HSE gives Pt2Sn2TeS [P21] a computed smallest valence-to-conduction band separation at the same k-point of 0.65 eV.
r2SCANh gives the cadmium tin phosphide CdSnP8 [#2] a computed smallest valence-to-conduction band separation at the same k-point of 0.67 eV, a crystallographic density D_x of 3.62 g cm⁻³ and an energy relative to competing phases of 93 meV per atom.
HSE predicts that Ge3TeSe2 [#62] has a computed smallest valence-to-conduction band separation at the same k-point of 1.09 eV.
HSE gives In6MoO12 [R-3] a computed smallest valence-to-conduction band separation at the same k-point of 3.82 eV, a bandgap calculated with spin–orbit coupling (SOC) of 3.74 eV and a crystallographic density D_x of 6.98 g cm⁻³.
HSE predicts that the hafnium titanium oxide HfTi2O6 [#136] has a computed smallest valence-to-conduction band separation at the same k-point of 3.85 eV and a bandgap calculated with spin–orbit coupling (SOC) of 3.73 eV.
HSE predicts that RbBa4Zr4N8F [#139] has a computed smallest valence-to-conduction band separation at the same k-point of 2.11 eV.
HSE predicts that AgMg2AlTe4 [I-4] has a computed smallest valence-to-conduction band separation at the same k-point of 2.51 eV.
r²SCAN gives ZnGa2GeN4 [Pmn21] a computed smallest valence-to-conduction band separation at the same k-point of 2.27 eV. Experiment gives ZnGa2GeN4 (alloy, P63mc) a band gap of 3.02 eV.
HSE gives BaLa2MnTeS4 [#140] a computed smallest valence-to-conduction band separation at the same k-point of 1.67 eV.
HSE predicts that defect chalcopyrite ZnGa2S4 has a computed smallest valence-to-conduction band separation at the same k-point of 3.54 eV and a bandgap calculated with spin–orbit coupling (SOC) of 3.51 eV.
HSE gives Ti2GeO6 [#136] a computed smallest valence-to-conduction band separation at the same k-point of 2.98 eV.
HSE predicts that Bi12GeO20 [#82] has a computed smallest valence-to-conduction band separation at the same k-point of 3.55 eV, a crystallographic density D_x of 8.80 g cm⁻³ and an energy relative to competing phases of 30 meV per atom. Experiment gives Bi12GeO20 (cubic, I23) a density of 9.2 g/cm³ (X-ray density).
HSE gives the aluminum antimonide AlSb [#136] a computed smallest valence-to-conduction band separation at the same k-point of 1.53 eV. In experiments on AlSb (F-43m), the smallest direct gap is 2.3 eV (300 K).
HSE gives the lanthanum niobium oxide LaNbO4 [#14] a computed smallest valence-to-conduction band separation at the same k-point of 4.88 eV. Experiment gives LaNbO4 (monoclinic fergusonite, C2/c) a band gap of 4.35 eV (powder, UV-vis diffuse reflectance).
HSE predicts that SrLaGaSnO6 [#4] has a computed smallest valence-to-conduction band separation at the same k-point of 4.43 eV.
HSE gives the potassium tin phosphide K5SnP3 [#14] a computed smallest valence-to-conduction band separation at the same k-point of 1.77 eV.
HSE predicts that Bi2Se3 [Fddd] has a computed smallest valence-to-conduction band separation at the same k-point of 1.06 eV. In the lab, Bi2Se3 (tetradymite, R-3m) shows a band gap of 0.27 eV (298 K).
HSE predicts that As2S3 [#185] has a computed smallest valence-to-conduction band separation at the same k-point of 2.82 eV. Measurements on As2S3 (phase not stated) find a smallest direct gap of 2.8 eV (single crystal, absorption).
HSE gives Er2HfS5 [C2/m] (remark: 4f levels left out) a computed smallest valence-to-conduction band separation at the same k-point of 2.57 eV.
HSE gives the silver beryllium aluminum oxide AgBe2AlO4 [#166] a computed smallest valence-to-conduction band separation at the same k-point of 4.02 eV.
SCAN gives the lanthanum ruthenium iridium oxide La2RuIrO7 [#74] a computed smallest valence-to-conduction band separation at the same k-point of 0.19 eV.
HSE predicts that the calcium cobalt tin antimonide CaCo4Sn2Sb10 [#1] has a computed smallest valence-to-conduction band separation at the same k-point of 0.62 eV.
HSE predicts that RbRaYWO6 [#216] has a computed smallest valence-to-conduction band separation at the same k-point of 3.94 eV.
HSE predicts that the lithium tantalum nitride LiTaN2 [#166] has a computed smallest valence-to-conduction band separation at the same k-point of 2.97 eV and a bandgap calculated with spin–orbit coupling (SOC) of 2.06 eV.
HSE predicts that the yttrium iridium nitride YIrN2 [#166] has a computed smallest valence-to-conduction band separation at the same k-point of 2.82 eV.
HSE predicts that BaY2Au2ZnSb4 [#122] has a computed smallest valence-to-conduction band separation at the same k-point of 0.17 eV.
HSE gives the indium gallium oxide InGaO3 [#161] a computed smallest valence-to-conduction band separation at the same k-point of 3.48 eV and a bandgap calculated with spin–orbit coupling (SOC) of 3.41 eV. When InGaO3 (β-Ga2O3 type, C2/m) is measured, the band gap is 3.3 eV (approximate).
HSE predicts that the potassium lutetium oxide KLuO2 [#166] has a computed smallest valence-to-conduction band separation at the same k-point of 5.38 eV, a bandgap calculated with spin–orbit coupling (SOC) of 5.33 eV, a crystallographic density D_x of 6.64 g cm⁻³ and an energy relative to competing phases of -158 meV per atom.
HSE gives Be5Te4Se [R3m] a computed smallest valence-to-conduction band separation at the same k-point of 3.04 eV.
HSE gives the beryllium thorium oxide BeThO3 [#221] a computed smallest valence-to-conduction band separation at the same k-point of 4.02 eV.
r2SCAN+U predicts that the copper magnesium oxide CuMg4O5 [#5] has a computed smallest valence-to-conduction band separation at the same k-point of 1.80 eV.
HSE gives the yttrium zirconium nitride Y2Zr3N6 [#12] a computed smallest valence-to-conduction band separation at the same k-point of 1.94 eV and a bandgap calculated with spin–orbit coupling (SOC) of 1.49 eV.